Simulation summary

rock-salt NaCl [Fm-3m, no. 225] was studied in DFT (PBEsol), where its harmonic average of the effective mass of holes over crystal directions equals 1.241 mₑ.
Within revPBE+D3, chalcopyrite MgSiAs2 is found to have a modulus of rigidity (Hill average) of 25.67 GPa, a VRH Young's modulus of 67.81 GPa, a second-order elastic constant C11 of 99.37 GPa, a second-order elastic constant C12 of 40.76 GPa and a second-order elastic constant C13 of 56.32 GPa.
Pt2Sn2SSe7 [P3m1, no. 156] was studied in DFT (PBEsol), where its average DOS within approximately ±0.4 eV of the Fermi level equals 0.174 states/eV per atom.
LaSi2NbO8 [I-4m2, no. 119] was studied in DFT (PBE) (remark: without LO-TO splitting), where its highest phonon wavenumber at q = 0 (without LO–TO splitting) equals 1006 cm^-1.
InBPAs [P3m1, no. 156] was studied in WC, where its average DOS within approximately ±0.4 eV of the Fermi level equals 0.386 states/eV per atom.
Ge2HfZrO6 [P4mm, no. 99] was studied in DFT (PBE), where its electron effective mass m* equals 0.59 mₑ.
MoW3S8 [P-6m2, no. 187] (-0.75% equibiaxial strain in (0001)) was studied in PBE+D3(BJ), where its out-of-plane strain ε⊥ for the (0001) orientation equals 0.252 %.
RuBaO2S [P4/mmm, no. 123] was studied in DFT (PBEsol), where its formation energy equals -1.4 eV per atom.
NbBiCa2O6 [Amm2, no. 38] was studied in DFT (PBE), where its Debye temperature ΘD from the average sound velocity equals 228.9 K.
Mo2TaS3Se3 [P3m1, no. 156] was studied in PBE+D3(BJ), where its calculated band gap equals 0.0 eV.
Within DFT-LDA, PbSnSeTe [P4/mmm, no. 123] (-1.5% strain applied along the [001] axis) is found to have an energy relative to the unstrained structure of 3.098 meV atom⁻¹ and a σ (uniaxial, tension positive) of -2.359 GPa.
Within PET-MAD-S 1.6 (machine-learned potential), Ag2ClBr [Imma] (+3.6% biaxial strain in the (001) plane, other dimensions held) is found to have an energy relative to the unstrained structure of 15.39 meV atom⁻¹ and an average in-plane stress (tensile positive) of 2.815 GPa.
RbScSiO4 [P63] was studied in MACE-MPA-0 (machine-learned potential), where its modulus of rigidity (Hill average) equals 22.88 GPa, its VRH Young's modulus equals 57.21 GPa, its second-order elastic constant C11 equals 67.76 GPa, its second-order elastic constant C12 equals 23.00 GPa, its second-order elastic constant C13 equals 18.17 GPa and its second-order elastic constant C33 equals 91.08 GPa.
Sn2Ge2SSe3 [R-3m, no. 166] (+2.4% equibiaxial strain in (0001)) was studied in PET-MAD-S 1.6 (machine-learned potential), where its energy relative to the unstrained structure equals 6.799 meV atom⁻¹ and its average in-plane stress (tensile positive) equals 1.869 GPa.
Experimentally, Bi2Te3 (R-3m) has a hole mass of 0.2 m_e (300 K). Bi2Te3 [Pnma, no. 62] was studied in RPBE, where its harmonic average of the effective mass of holes over crystal directions equals 0.282 mₑ.
A nanosheet of GaSb was studied in DFT (PBEsol), where its average DOS within approximately ±0.2 eV of the Fermi level equals 0.408 states/eV per atom.
Within DFT (PBEsol), TaYBa2F12 [C222, no. 21] is found to have a longest Ba bond length in the first coordination shell of 3.100 Å.
Within optB88-vdW, NiFe3P4 [Pm, no. 6] (+1.5% strain applied along the [100] axis) is found to have an average DOS within approximately ±0.2 eV of the Fermi level of 0.394 states/eV per atom, an energy relative to the unstrained structure of 2.598 meV atom⁻¹ and a σ (uniaxial, tension positive) of 4.682 GPa.
Within DFT (PBEsol), rhombohedral SnCdO3 (+2.4% strain along [0001], no Poisson relaxation) is found to have an energy relative to the unstrained structure of 3.562 meV atom⁻¹ and a σ (uniaxial, tension positive) of 4.004 GPa.
Within DFT (PBE), Ag3Co [Pmmm, no. 47] is found to have a net magnetic moment μ of 0.4 μB/atom.
Within MACE-MPA-0 (machine-learned potential), In3AsSb2 [I-4m2] is found to have a formation energy of -0.1 eV per atom.
Experiment gives Ga4Ti5 (P63/mcm) a volume of 16.21 Å³/atom (diffraction). Within r2SCAN meta-GGA, Ga4Ti5 [P63/mcm, no. 193] is found to have a V/N of 16 Å3/atom.
Experiment gives WO3 (hexagonal, P6/mmm) a band gap of 2.74 eV (nanostructure, UV-vis diffuse reflectance). Within DFT (PBE), hexagonal WO3 [P6/mmm, no. 191] (shear strain of +4.5% between the [11-20] and [1-100] directions) is found to have a calculated band gap of 0.6 eV.
WZrSe4 [P2/m, no. 10] was studied in GFN1-xTB (tight binding) (remark: doubtful: it relaxed to a cell whose proportions differ from the given one's by over 8%), where its incompressibility equals 39 GPa.